First-principles data

1. silicon diselenide (SiSe2) in I-42d: GGA-PBEsol lattice thermal conductivity at 300 K, averaged over x, y and z 4.498 W/(m·K), lattice contribution to the thermal conductivity normal to the c axis at 300 K 4.177 W/(m·K), κL,c(300 K) 5.140 W/(m·K), isotopically pure lattice thermal conductivity κ_pure at 300 K, averaged over x, y and z 4.674 W/(m·K)
2. Al2GaInP4 in P3m1: PET-MAD-S 1.6 (machine-learned potential) lattice thermal conductivity at 300 K, averaged over x, y and z 37.08 W/(m·K), lattice contribution to the thermal conductivity normal to the c axis at 300 K 44.38 W/(m·K), κL,c(300 K) 22.48 W/(m·K), isotopically pure lattice thermal conductivity κ_pure at 300 K, averaged over x, y and z 37.60 W/(m·K)
3. MgBeSe2 in Pmc21: PET-OMat-S+D3(BJ) (machine-learned potential) lattice thermal conductivity at 300 K, averaged over x, y and z 16.25 W/(m·K), isotopically pure lattice thermal conductivity κ_pure at 300 K, averaged over x, y and z 17.66 W/(m·K)
4. cubic cadmium telluride: GGA-PBEsol lattice thermal conductivity at 300 K, averaged over x, y and z 6.554 W/(m·K), isotopically pure lattice thermal conductivity κ_pure at 300 K, averaged over x, y and z 6.722 W/(m·K); vs experiment: thermal conductivity 5.222 W/(m K) (295 K, photopyroelectric diffusivity and effusivity)
5. Al4P3N in P-43m: PET-MAD-S 1.6 (machine-learned potential) lattice thermal conductivity at 300 K, averaged over x, y and z 71.96 W/(m·K), isotopically pure lattice thermal conductivity κ_pure at 300 K, averaged over x, y and z 71.97 W/(m·K)
6. Zn2MgO3 in I-4m2, at 6 GPa: PET-OMat-S (machine-learned potential) lattice thermal conductivity at 300 K, averaged over x, y and z 34.53 W/(m·K), lattice contribution to the thermal conductivity normal to the c axis at 300 K 38.52 W/(m·K), isotopically pure lattice thermal conductivity κ_pure at 300 K, averaged over x, y and z 37.54 W/(m·K)
7. Al3GaAs4 in P-43m, +3% biaxial strain in the (001) plane: PET-OMat-S+D3(BJ) (machine-learned potential) lattice thermal conductivity at 300 K, averaged over x, y and z 36.99 W/(m·K), lattice contribution to the thermal conductivity normal to the c axis at 300 K 37.58 W/(m·K), κL,c(300 K) 35.81 W/(m·K), isotopically pure lattice thermal conductivity κ_pure at 300 K, averaged over x, y and z 37.41 W/(m·K)
8. lanthanum diselenide (LaSe2) in P21/c: PET-OMat-S (machine-learned potential) lattice thermal conductivity at 300 K, averaged over x, y and z 1.954 W/(m·K), isotopically pure lattice thermal conductivity κ_pure at 300 K, averaged over x, y and z 1.978 W/(m·K)
9. CaZn2As2 in P-3m1: PET-OMAD-S (machine-learned potential) lattice thermal conductivity at 300 K, averaged over x, y and z 4.040 W/(m·K), lattice contribution to the thermal conductivity normal to the c axis at 300 K 4.511 W/(m·K), κL,c(300 K) 3.099 W/(m·K), isotopically pure lattice thermal conductivity κ_pure at 300 K, averaged over x, y and z 4.076 W/(m·K)
10. aluminum antimonide (AlSb) in F-43m: GGA-PBEsol lattice thermal conductivity at 300 K, averaged over x, y and z 40.76 W/(m·K), isotopically pure lattice thermal conductivity κ_pure at 300 K, averaged over x, y and z 41.62 W/(m·K); vs experiment: thermal conductivity 0.56 W/(cm K) (zincblende, 300 K)
11. Al2InN3 in I-4m2, -1.5% uniaxial strain along [110]: PET-MAD-S 1.6 (machine-learned potential) lattice thermal conductivity at 300 K, averaged over x, y and z 100.1 W/(m·K), lattice contribution to the thermal conductivity normal to the c axis at 300 K 121.7 W/(m·K), isotopically pure lattice thermal conductivity κ_pure at 300 K, averaged over x, y and z 100.8 W/(m·K)
12. tin(IV) sulfide (SnS2) in I-42d: GGA-PBEsol lattice thermal conductivity at 300 K, averaged over x, y and z 1.297 W/(m·K), lattice contribution to the thermal conductivity normal to the c axis at 300 K 1.025 W/(m·K), κL,c(300 K) 1.839 W/(m·K), isotopically pure lattice thermal conductivity κ_pure at 300 K, averaged over x, y and z 1.308 W/(m·K); vs experiment: SnS2 (P-3m1): thermal conductivity 3.45 W/(m K) (nanostructure, 16 nm, in the basal plane, 295 K, microfabricated thermoelectric measurement platform)